compound	space group	case	functional	remark	result	measured
monoclinic Na₂MgHfTe₄	P2/m, no. 10	-	DFT (LDA)	doubtful: the gap is so narrow that the bands may be crossed or inverted	computed smallest direct gap 0.103 eV	-
rhombohedral AlN (aluminum nitride)	R3m, no. 160	-1.6% uniaxial strain parallel to [0001]	hybrid DFT (HSE06)	-	computed smallest direct gap 5.597 eV	AlN (F-43m): smallest direct gap = 5.93 eV (film, spectroscopic ellipsometry)
orthorhombic RbKAlF₅	Pmmm, no. 47	sheared by +3% between the [010] and [100] axes	DD-RSH-CAM+SOC	-	computed smallest direct gap 13.51 eV	-
ZnHgTe2	P3m1	-1.5% biaxial strain in the (11-20) plane	hybrid DFT (HSE06)	-	computed smallest direct gap 0.747 eV; energy relative to the unstrained cell 3.614 meV/atom; mean in-plane stress, positive in tension -1.139 GPa	-
tetragonal B₂NP	P4̄m2, no. 115	-1.2% (110) biaxial strain	HSEsol	-	computed smallest direct gap 1.985 eV	-
rhombohedral ScIn₂AlN₄	R3̄m, no. 166	-	hybrid DFT (HSE06)	-	computed smallest direct gap 3.039 eV	-
rhombohedral Ba₂MgN₆C₆O₆	R3̄, no. 148	-	hybrid DFT (HSE06)	-	computed smallest direct gap 5.747 eV	-
trigonal InGa₅P₄As₂	P3m1, no. 156	-	r2SCAN50	-	computed smallest direct gap 3.716 eV	-